According to AM05, VZn3 intermetallic [#69] has a net moment of 0.54 μB per atom.
At the DFT (PBEsol) level, iridium trioxide (IrO3) [#182] shows a volume of 10.4 Å³ per atom.
At the DFT (PBEsol) level, ordered Cd0.2Hg0.6Zn0.2S [#160] shows a volume of 23.9 Å³ per atom.
According to DFT (PBEsol), the vanadium palladium antimonide V6PdSb [#200] has a lowest optical phonon at the zone centre (negative if imaginary) of 112.3 cm⁻¹.
According to HSEsol, the scandium rhodium silicide ScRhSi [#189] has a density of states within about 0.2 eV of the Fermi level of 0.248 states/eV per atom.
Experimentally, In0.5Al0.5P (zincblende random alloy, F-43m) has a smallest direct gap of 2.6 eV (film, low-temperature optical absorption). At the rMGGAC level, ordered In0.5Al0.5P [#115] (biaxially strained by +1.5% in the (100) plane) shows a calculated band gap of 2.02 eV.
According to PET-OMAD-S (machine-learned potential), ordered CsNaCdTe1.5Se0.5 [#5] has a bulk modulus of 17 GPa.
According to PET-OMat-S (machine-learned potential), the barium magnesium oxide BaMg2O3 [#71] (biaxially strained by +1.6% in the (100) plane) has a mean lattice thermal conductivity at 300 K of 7.023 W/(m K) and a mean lattice thermal conductivity at 300 K with a single isotope of each element of 7.122 W/(m K).